DFT results

| Compound | Space group | Case | experiment | Theory | Result |
|---|---|---|---|---|---|
| orthorhombic TaMnCo₂B₆ | Amm2, #38 | no spin | - | DFT-r2SCAN | bulk modulus 307 GPa |
| rhombohedral RbVF₃ | R3̄m, #166 | - | - | r2SCAN+U | energy of formation -3.04 eV/atom |
| monoclinic SrCr₂O₄ | P2₁/m, #11 | - | - | r2SCAN+rVV10 | bulk modulus 137 GPa |
| orthorhombic manganese dioxide | Pnnm, #58 | - | MnO2 (rutile, P42/mnm): ordered moment 2.34 μB (for Mn, neutron scattering) | r2SCAN+U | largest atomic moment 2.70 μB; magnetisation 0.00 T; lead of parallel spins over the best other order -15 meV per magnetic atom |
| tetragonal CaMnNH | P4/nmm, #129 | - | - | r2SCAN+rVV10 | density 3.81 g/cm³; cohesive energy 3.90 eV/atom |
| monoclinic CrO(SeO₄) | C2/c, #15 | - | - | r2SCAN+rVV10 | energy of formation -1.26 eV/atom |
| InF3 | R-3c | - | density 4.39 g/cm³ (hexagonal, 298 K), cohesive energy 4.31 eV per atom (heats of formation) | r2SCAN+rVV10 | density 5.10 g/cm³; energy above competing phases 7 meV/atom; cohesive energy 4.13 eV/atom |
| rhombohedral NaAgLu₂Te₄ | R3m, #160 | - | - | DFT-HSE06 | volume 31.2 Å³/atom |
| monoclinic Mn₃Cr₃O₈ | C2/m, #12 | - | - | r2SCAN+U | largest atomic moment 3.97 μB; magnetisation 0.23 T; lead of parallel spins over the best other order -26 meV per magnetic atom |
| rhombohedral CsVF₃ | R3̄m, #166 | - | - | r2SCAN+U | volume 17.2 Å³/atom |
| hexagonal LuFeBe₄ | P6̄m2, #187 | - | - | DFT-r2SCAN | energy of formation -0.09 eV/atom |
| BiSiS3 | P21/c | - | - | r2SCAN+rVV10 | theoretical band gap 1.74 eV |
| Ca2FeReO6 | P21/c | - | - | DFT-r2SCAN | volume 11.4 Å³/atom |
| ScGaN2 | P3m1 | - | - | DFT-r2SCAN | volume 11.7 Å³/atom |
| rhombohedral Hg₄MnS₅ | R3m, #160 | - | - | r2SCAN+rVV10 | volume 24.7 Å³/atom |
| orthorhombic dicalcium ferrite | Pmc2₁, #26 | - | - | r2SCAN+U | energy above competing phases 23 meV/atom |
| hexagonal lithium calcium borate | P6̄2m, #189 | - | - | DFT-r2SCAN | theoretical least direct gap 4.33 eV |
| ZnNi2Co2O5 | Immm | - | - | r2SCAN+U | largest atomic moment 2.59 μB; magnetisation 0.00 T; lead of parallel spins over the best other order -76 meV per magnetic atom |
| tetragonal NaBeAsO₄ | I4̄, #82 | - | - | DFT-HSE06 | theoretical least direct gap 6.77 eV |
| Na4GeO4 | I-4 | - | - | a learned potential, on a structure that the potential relaxed and DFT didn't | volume by a learned potential, on a structure that it relaxed and DFT didn't 16.32 Å³ per atom; formation energy by a learned potential, on a structure that it relaxed and DFT didn't -1.798 eV per atom; energy above rivals by a learned potential, on a structure that it relaxed and DFT didn't 181 meV per atom |
| trigonal ScMnSb₂ | P3̄m1, #164 | - | - | DFT-r2SCAN | largest atomic moment 4.00 μB; magnetisation 0.49 T; size of the spin polarisation at Fermi level 70 %; lead of parallel spins over the best other order 56 meV per magnetic atom |
| SrLu2ZnO5 | Immm | - | - | HSEsol | energy of formation -3.00 eV/atom |
| monoclinic MnCrO₃(OH) | P2₁, #4 | - | - | r2SCAN+rVV10 | largest atomic moment 2.38 μB; magnetisation 0.00 T; lead of parallel spins over the best other order -39 meV per magnetic atom |
| triclinic Li₆Mn₂O₅ | P1̄, #2 | - | - | DFT-r2SCAN | theoretical band gap 2.34 eV |